DFT (r2SCAN) run on BaMgGe2 (Pnma) finished: reflectance (450 nm) = 49 %, reflectance (550 nm) = 44 %, reflectance (633 nm) = 41 %, reflectance (650 nm) = 40 %
DFT (r2SCAN) run on Mg8Pd2Cu (C2/m) finished: theoretical band gap = 0.00 eV
DFT (r2SCAN) run on Ba4GaNb3O12 (Im-3m) finished: energy of formation = -3.01 eV per atom
DFT (r2SCAN) run on MoPd3Pt3 (P63/m) finished: absorption of a small sphere in water (400 to 700 nm) = 9.9 μm²/μm³, absorption of a small sphere in water (700 to 1350 nm) = 2.6 μm²/μm³
DFT (r2SCAN) run on Mn5Fe3 (Cmmm) finished: elastic constant (C11) = 187 GPa, elastic constant (C12) = 73.9 GPa, elastic constant (C13) = 111 GPa, elastic constant (C22) = 214 GPa, elastic constant (C23) = 93.8 GPa, elastic constant (C33) = 133 GPa
DFT (r2SCAN) run on Zr6FeIn2 (P-62m) finished: volume = 21.7 Å³ per atom
r²SCAN+U run on magnesiochromite (MgCr2O4) finished: volume = 10.4 Å³ per atom [experimental value: volume = 10.32 Å³/atom (293 K, diffraction)]
r²SCAN+rVV10 run on Ba2Se3 (C2/m) finished: shear modulus = 9.8 GPa, Young's modulus = 27.2 GPa, Poisson ratio = 0.38, density = 5.05 g/cm³, hydrostatic bulk modulus = 37.8 GPa, universal anisotropy index = 32
hybrid DFT (HSE06) run on C12H10N2NiO4 (C2/c) finished: theoretical band gap = 4.19 eV
r²SCAN shifted to the HSE06 gap run on CaSi6N8 (Imm2) finished: onset of direct absorption at 1 per μm = 4.89 eV, theoretical onset above band gap = 0.45 eV, onset of direct absorption at 10 per μm = 5.50 eV, direct absorption at 589 nm = 0.00 per μm, efficiency of an ideal solar cell 0.5 μm thick by direct absorption = 0.0 %
hybrid DFT (HSE06) run on NaMnInCl4 (P21/m) finished: theoretical least direct gap = 4.49 eV
DFT (r2SCAN) run on LaCuSnSe2S (Cmcm) finished: electron density of states mass = 1.8 m_e, effective density of conduction states at 300 K = 6.3e+19 per cm³, distance to the next conduction band = 0.00 eV, hole mass = 1.4 m_e, hole density of states mass = 1.2 m_e, effective density of valence states at 300 K = 3.4e+19 per cm³